First-principles data

tetragonal Na2SrSiSe4 (space group I-42m, No. 121)
functional: MS2
remark: doubtful: it includes the strain energy of another functional's geometry
ΔE_f: -1.21 eV atom⁻¹

AlPGeS (space group P3m1), on the lattice of AlPSiS
functional: rev-vdW-DF2
m_h* (harmonic average over directions): 0.402 mₑ
shear modulus (VRH average): 23.95 GPa
polycrystalline Young's modulus (Hill): 60.63 GPa
C11: 141.7 GPa
C12: 34.71 GPa

orthorhombic RbAg3I6 (space group Cmmm, No. 65), at 3 GPa
functional: HSE06
DOS near E_F (about ±0.2 eV): 0.246 states/eV per atom

NaBeAs (space group P4/nmm)
functional: HSE06
calculated bandgap: 1.96 eV

rhombohedral MgBe4SSe4 (space group R3m, No. 160), (10-10) in-plane biaxial strain of +3%
functional: r²SCAN
m_h* (harmonic average over directions): 0.602 mₑ
strain-induced change in total energy: 15.58 meV atom⁻¹
average in-plane stress (tensile positive): 4.423 GPa

MgHg4Zn3Te8 (space group P3m1)
functional: r²SCAN
electron effective mass m*: 0.04 mₑ

orthorhombic La3LuCo4Sn2 (space group Amm2, No. 38)
functional: GGA-PBEsol
atomic volume: 20.2 Å3/atom

Cs2NbO3F (space group I4mm), on the lattice of Rb2NbO3F
functional: HSE06
calculated bandgap: 3.03 eV

trigonal WVSTe3 (space group P3m1, No. 156), spin-polarized, FM
functional: MGGAC
net spin moment: 0.17 μB per atom

tetragonal Sc5PSe4 (space group I4/m, No. 87), -0.8% [100] uniaxial strain
functional: MACE-MPA-0 (machine-learned potential)
atomic volume: 20.1 Å3/atom

monoclinic PbMoSe3Te (space group Pm, No. 6)
functional: SOGGA11
remark: doubtful: it includes the strain energy of another functional's geometry
ΔE_f: -0.08 eV atom⁻¹

Sb2TeSe2 (space group C2/m)
functional: rev-vdW-DF2
atomic volume: 29.1 Å3/atom
experimental value: Sb2TeSe2 (R3m): volume = 28.79 Å³/atom (diffraction)